| compound | space group | case | functional | remark | result | lab value |
|---|---|---|---|---|---|---|
| Mg₂Cd₂ZnTe₅ | R3m, #160 | - | DFT-r2SCAN | - | volume 33.3 Å³ per atom | - |
| Sr₂MgAs₂ | Cmc2₁, #36 | - | DFT (LDA) | - | volume 27.4 Å³ per atom | - |
| Li₅Zn₄ | P3̄m1, #164 | - | DFT-r2SCAN | - | 300 K lattice-scattering resistivity in the basal plane 9.806 uOhm cm; ρc (phonon-limited, 300 K) 16.08 uOhm cm; electron-phonon coupling constant λ 0.485; electronic mean free path at room temperature 9.127 nm | - |
| cubic BaFeO3 | Pm-3m | at 1.5 GPa | WC | - | volume 11.8 Å³ per atom | BaFeO3 (R3m) at ambient pressure: volume = 13.08 Å³/atom (293 K, diffraction) |
| wurtzite ZnSe | P63mc | at 3 GPa | DFT-PBEsol | without LO-TO splitting | maximum zone-center phonon frequency (no LO-TO splitting) 230 cm⁻¹ | ZnSe (zinc blende, F-43m) at ambient pressure: highest zone-centre phonon = 205 cm⁻¹ (powder, 300 K, Raman scattering) |
| Al₄BNP₄ | R3m, #160 | - | PET-OMAD-S (machine-learned potential) | without LO-TO splitting | maximum zone-center phonon frequency (no LO-TO splitting) 702 cm⁻¹ | - |
| Na₂CdZrO₄ | I4̄, #82 | - | DFT-PBEsol | - | B0 60 GPa | - |
| ordered Mg₀.₅Cd₀.₅Se | Pmn2₁, #31 | - | B3PW91 | - | volume 25.8 Å³ per atom | - |
| ordered Sn₀.₅Ge₀.₅ | P6̄m2, #187 | +1.5% uniaxial strain along [0001] | PET-OMat-S (machine-learned potential) | - | volume 30.4 Å³ per atom | - |
| NaLiCdO₂ | C2/m, #12 | +0.75% biaxial strain in the (001) plane | DFT-r2SCAN | without LO-TO splitting | maximum zone-center phonon frequency (no LO-TO splitting) 556 cm⁻¹ | - |
| CoC₂N₂S₂ | P1̄, #2 | - | LDA+U | - | magnetic moment per atom 0.00 μB/atom | - |
| Y₂Ir₂Cd | Immm, #71 | - | DFT-r2SCAN | - | enthalpy of formation -0.77 eV per atom | - |
| YSc₄AlN₆ | P3̄m1, #164 | - | PET-OMAD-S (machine-learned potential) | - | C44 133.7 GPa; VRH Poisson's ratio 0.214; longitudinal sound velocity vl (polycrystalline) 9.011 km s⁻¹; shear sound speed (polycrystalline) 5.434 km s⁻¹; Debye temperature ΘD from the average sound velocity 800.1 K | - |
| Ru2AgCu3 | Amm2 | - | DFT-r2SCAN | - | minimum optical phonon frequency ω_min at the Γ point (imaginary modes negative) 55.22 cm⁻¹ | - |
| Hf2ZrN2 | R3m | - | DFT-r2SCAN | - | DOS within ~0.2 eV of EF 0.612 states/eV per atom; free-carrier plasma energy averaged over all directions 3.187 eV; ħω_p,ab 2.891 eV; c-axis Drude plasma frequency 3.709 eV; product of resistivity and electron mean free path, averaged over directions 17.15 10⁻¹⁶ Ω m²; ρ0λ within the basal plane 21.86 10⁻¹⁶ Ω m² | - |
| CaYAu2Zn2 | C2/m | - | DFT-PBEsol | - | lattice parameter a 7.721 Å; unit cell dimension b 4.492 Å; lattice parameter c 7.198 Å; ρ 8.695 g/cm3; mean distance to the closest neighbouring atom 2.765 Å; Ca–neighbour distance averaged over the 14 closest atoms 3.280 Å | - |
| YLuPSbO8 | I-4m2 | - | DFT-r2SCAN | without LO-TO splitting | maximum zone-center phonon frequency (no LO-TO splitting) 1028 cm⁻¹ | - |
| Sn₇C | Pmm2, #25 | -0.75% uniaxial strain along [001] | DFT-r2SCAN | - | volume 29.5 Å³ per atom | - |
| Li₂CdSnSe₄ | I4̄2m, #121 | - | SevenNet-l3i5 (machine-learned potential) | - | volume 27.1 Å³ per atom | Li2CdSnSe4 (Pna21): volume = 25.80 Å³/atom (293 K, diffraction) |
| Sc₂YGaN₄ | C2/m, #12 | - | DFT-PBEsol | - | orientationally averaged effective hole mass (harmonic average) 0.436 mₑ; G_VRH 113.8 GPa; Young's modulus (Voigt–Reuss–Hill average) 285.1 GPa; VRH Poisson's ratio 0.253; longitudinal sound velocity vl (polycrystalline) 7.953 km s⁻¹ | - |
| Y₂IrSi | Amm2, #38 | +2% uniaxial strain along [001] | DFT-HSE06 | - | minimum optical phonon frequency ω_min at the Γ point (imaginary modes negative) 92.24 cm⁻¹ | - |
| MgBe₂SeS₂ | Cc, #9 | +2.4% uniaxial strain along [001], other dimensions held | DFT-PBEsol | - | theoretical band-gap energy 2.79 eV | - |
| scandium orthoniobate (ScNbO₄) | Pnc2, #30 | - | Hartree-Fock | without LO-TO splitting | maximum zone-center phonon frequency (no LO-TO splitting) 919 cm⁻¹ | - |
| ScGaN2 | P4/nmm | - | r2SCAN+D3(BJ) | - | enthalpy of formation -1.24 eV per atom | - |